DFT results

compound	symmetry	system	method	remark	result	lab value
rhombohedral Pd4In3 intermetallic	R-3	+2.25% uniaxial strain along [1-100]	DFT (PBEsol)	-	DOS near E_F (about ±0.4 eV) 0.373 states/eV per atom; energy difference ΔE with respect to the unstrained lattice 0.802 meV per atom; uniaxial tensile stress (negative in compression) 0.229 GPa	-
Ba2IrO6	Fm-3m	+3% biaxial strain in the (110) plane	optB86b-vdW	-	DOS near E_F (about ±0.2 eV) 0.651 states/eV per atom	-
monoclinic SnGeSi4N8	Pm	-1% uniaxial strain along [100]	HSE06@PBE	-	theoretical electronic band gap 4.30 eV	-
rhombohedral In4Cd3 intermetallic	R-3m	-	r2SCAN meta-GGA	-	density 7.398 g/cc; ⟨d_NN⟩ 3.063 Å; lattice parameter along the a axis 4.957 Å; cell length c 25.20 Å; avg. NN distance at the Cd site (6 neighbors) 3.063 Å	-
trigonal Hg3Zn5S6Se2	P3m1	+0.8% biaxial strain in the (0001) plane	optPBE-vdW	-	cell volume per atom 23.9 Å³ per atom	-
C4H12Ag2N4O8Pt	P21/c	at 2 GPa	r²SCAN+D3(BJ)	-	CBM effective mass 1.98 m_e	-
tetragonal CoFe3Ni4 intermetallic	P4/mmm	+1.5% shear strain between [100] and [001]	DFT (PBEsol)	-	⟨d_NN⟩ 2.449 Å; shortest center-to-vertex distance in the Fe coordination polyhedron 2.452 Å; longest Fe–neighbour distance in the first coordination sphere 2.513 Å	-
trigonal W2TiS2Se4	P3m1	-1.2% uniaxial strain along [11-20]	mTASK	-	DOS near E_F (about ±0.2 eV) 0.236 states/eV per atom	-
monoclinic ordered Sn0.5Ge0.5Pb2	Cm	-	r²SCAN+D3(BJ)	-	DOS near E_F (about ±0.2 eV) 0.201 states/eV per atom	-
orthorhombic molybdenum arsenide MoAs2	Cmc2_1	at 6 GPa	r2SCAN meta-GGA	-	longest As–neighbour distance in the first coordination sphere 2.578 Å; relative volume change -3.594 %	-
monoclinic tin vanadium sulfide SnV2S6	C2/m	spins alternating (010) planes	r²SCAN+D3(BJ)	-	magnetic moment per atom 0.00 μB per atom	-
orthorhombic NiPt intermetallic	Amm2	-	r2SCAN meta-GGA	-	lattice parameter along the a axis 4.326 Å; cell length b 7.956 Å; cell length c 4.639 Å; density 15.84 g/cc; ⟨d_NN⟩ 2.582 Å; shortest center-to-vertex distance in the Pt coordination polyhedron 2.557 Å	-
CdRu2P	Cmcm	-	MACE-MPA-0 (machine-learned potential)	doubtful: it relaxed to a cell whose proportions differ from the given one's by over 8%	formation energy -0.29 eV per atom	-
trigonal tantalum molybdenum nitride Ta3MoN2	P3m1	-3% biaxial strain in the (0001) plane	rMS-RPBEl	-	DOS near E_F (about ±0.2 eV) 0.467 states/eV per atom; energy difference ΔE with respect to the unstrained lattice 19.00 meV per atom; average in-plane stress (tensile positive) -8.075 GPa	-
TaRh2Al5	I4/mmm	at 6 GPa	r2SCAN meta-GGA	-	lattice parameter along the a axis 3.972 Å; cell length c 14.37 Å; density 7.644 g/cc; ⟨d_NN⟩ 2.553 Å; avg. NN distance at the Rh site (12 neighbors) 2.629 Å	-
monoclinic TaAsP	P2/c	-	PET-MAD-S 1.6 (machine-learned potential)	-	cell volume per atom 17.0 Å³ per atom	-
TaHg3	P-6m2	on the lattice of TaAu3	HSE06 hybrid DFT	-	theoretical electronic band gap 0.00 eV	-
B2NP	-	atomically thin sheet	SevenNet-0 (machine-learned potential)	without LO-TO splitting	highest optical phonon frequency at Γ 1085 1/cm	-
monoclinic Sb2SO5	Cm	at 5 GPa	HSE06+BSE	-	lowest direct exciton binding energy 0.439 eV; lowest dipole-allowed exciton energy 3.610 eV; refractive index n at 589 nm with electron-hole interaction 2.469	-
tetragonal Hf2MnPt9 intermetallic	P4/mmm	spins alternating (001) planes	r2SCAN meta-GGA	-	DOS near E_F (about ±0.4 eV) 0.474 states/eV per atom; maximum site-projected spin moment 4.155 μB	-
CuAl2AsSe2	I-4m2	-	PET-MAD-S 1.6 (machine-learned potential)	-	Voigt–Reuss–Hill shear modulus 32.18 GPa; aggregate Young's modulus Y (VRH) 83.18 GPa; C11 120.0 GPa; C12 28.07 GPa; C13 52.55 GPa; C33 94.67 GPa	-
TaRh2Al	P4/mmm	-2% uniaxial strain along [110]	r2SCAN meta-GGA	-	lattice parameter along the a axis 2.868 Å; cell length c 6.958 Å; density 12.01 g/cc; ⟨d_NN⟩ 2.598 Å; shortest center-to-vertex distance in the Rh coordination polyhedron 2.542 Å; longest Rh–neighbour distance in the first coordination sphere 3.141 Å	-
monoclinic PbGe4O9	C2	-	HSE12s	-	Debye temperature Θ_D from the average sound velocity 427.4 K	-
Zr3TiO8	P-43m	+2.4% biaxial strain in the (001) plane, other dimensions held	DD-r²SCANH	-	theoretical smallest direct gap 5.434 eV	-
orthorhombic NbW3S4Se4	Imm2	+3% uniaxial strain along [001]	OFR2	-	DOS near E_F (about ±0.4 eV) 0.310 states/eV per atom	-
tetragonal Ru6CoNi3 intermetallic	P4mm	-	SOGGA	-	theoretical electronic band gap 0.00 eV	-
AlB2-type ZrB2	-	+2% uniaxial strain along [0001]	HSE06 hybrid DFT	-	cell volume per atom 10.3 Å³ per atom	unstrained ZrB2 (P6/mmm): volume = 10.18 Å³/atom (diffraction)
tetragonal HfRh intermetallic	P4/mmm	-	LDA (VWN)	-	DOS near E_F (about ±0.2 eV) 0.966 states/eV per atom; mean Fermi speed 5.130 10⁵ m/s	-
tetradymite-type Bi2Te2Se	-	+1.5% uniaxial strain along [1-100]	GFN1-xTB (tight binding)	-	cell volume per atom 28.5 Å³ per atom	-
rhombohedral In4Al3As4P3	R3m	-	DFT (PBEsol)	-	CBM effective mass 0.05 m_e	-
trigonal In3Ga4BSb8	P3m1	-	DFT (PBEsol)	-	formation energy 0.08 eV per atom	-
tetragonal Sr2Cu2MgO2Se2	I4/mmm	at 16 GPa	HSE06 hybrid DFT	-	lattice parameter along the a axis 3.928 Å; cell length c 16.92 Å; density 6.573 g/cc; ⟨d_NN⟩ 2.287 Å; shortest center-to-vertex distance in the Mg coordination polyhedron 1.964 Å; longest Mg–neighbour distance in the first coordination sphere 1.964 Å	-